HSE06 gives Ta$_2$ScLuO$_8$ in P2, #3 a computed minimum direct band gap of 5.786 eV. HSE06 predicts that AsInO$_3$ in Pnma, #62 has a computed minimum direct band gap of 3.471 eV. TASK gives BeHg3SeTe3 in Amm2 (at 2 GPa) a computed minimum direct band gap of 0.494 eV. r2SCAN gives delafossite AgInO$_2$ in R$\bar{3}$m, #166 (shear strain of +3.38% between the [1$\bar{1}$00] and [11$\bar{2}$0] directions) a computed minimum direct band gap of 1.457 eV. Measurements on unstrained AgInO2 (3-layer polytype, R-3m) find a smallest direct gap of 3.0 eV (powder, diffuse reflectance). PBEsol predicts that Mg2PbCl6 in P-31m (+1.5% biaxial strain in the (0001) plane) has a computed minimum direct band gap of 4.115 eV. GW (G₀W₀@HSE06) gives LaHBrI in P$\bar{3}$m1, #164 a computed minimum direct band gap of 5.415 eV. PBE0 gives strontium chloride in Pnnm, #58 a computed minimum direct band gap of 7.425 eV. As measured, SrCl2 (Fm-3m) has a band gap of 7.5 eV (Cl K and L2). LDA predicts that SnGeSeTe in R3m, #160 (under biaxial strain of -2% in the (10$\bar{1}$0) plane) has a computed minimum direct band gap of 0.309 eV. N12-SX predicts that FeCdRbCsH$_6$ in P3m1, #156 (using the CsRbMgFeH$_6$ cell parameters) has a computed minimum direct band gap of 3.774 eV. HSE06 predicts that magnesium orthosilicate in C2/m, #12 has a computed minimum direct band gap of 6.255 eV, a directionally averaged hole effective mass (harmonic mean) of 4.361 m₀ and a median energy of optical excitations of 14.41 eV. In the lab, Mg2SiO4 (forsterite, Pnma) shows an optical gap of 7.5 eV (single crystal, onset of absorption, possibly excitonic, band gap may be higher, optical transmission). r2SCAN+D3(BJ) gives TiZrS$_4$ in C2/m, #12 a computed minimum direct band gap of 0.574 eV. HSEsol predicts that C$_{28}$H$_{14}$O$_6$ in P2$_1$/c, #14 has a computed minimum direct band gap of 1.012 eV. PBEsol0 predicts that Ga$_5$InAsSb$_5$ in P3m1, #156 (ε = +2.4% along [0001], all other strain components zero) has a computed minimum direct band gap of 0.934 eV. HSE06 predicts that CsCl-type barium oxide has a computed minimum direct band gap of 3.175 eV and a directionally averaged hole effective mass (harmonic mean) of 0.882 m₀. Measurements on BaO (NaCl type, Fm-3m) find a smallest direct gap of 3.98 eV (single crystal, 2 K, direct gap at X point). GW (G₀W₀@PBE) gives TiBaTe$_3$ in P3m1, #156 a computed minimum direct band gap of 0.928 eV. HSE06 predicts that Mo3WSe12 in Cm has a computed minimum direct band gap of 0.790 eV and a median energy of optical excitations of 2.828 eV. HSE06+D3(BJ) gives TiSeHBr in R3m a computed minimum direct band gap of 2.164 eV. HSE06 gives Ta$_2$AuCuAg$_4$Te$_8$ in I$\bar{4}$m2, #119 a computed minimum direct band gap of 2.025 eV. HSE06+D3 predicts that C5BCl2MnO5 in Fdd2 (at 3 GPa) has a computed minimum direct band gap of 4.979 eV. HSE06+D3(BJ) predicts that CaS$_2$C$_2$O$_6$F$_6$ in R$\bar{3}$, #148 (under biaxial strain of -1.2% in the (0001) plane) has a computed minimum direct band gap of 8.893 eV. GW (G₀W₀@PBEsol) gives In$_3$ScSr$_2$O$_8$ in R$\bar{3}$m, #166 (using the Sr$_2$In$_3$GaO$_8$ cell parameters) a computed minimum direct band gap of 3.676 eV. HSE06 predicts that Ba2CaS3 in P-3m1 (on the lattice of Ba2SrS3) has a computed minimum direct band gap of 3.537 eV. TASK gives BaCaTe2 in P4/mmm a computed minimum direct band gap of 2.850 eV. r2SCAN-L predicts that C$_{14}$H$_4$S$_{12}$ in P$\bar{1}$, #2 ([010] axis strained uniaxially by +1%) has a computed minimum direct band gap of 1.298 eV.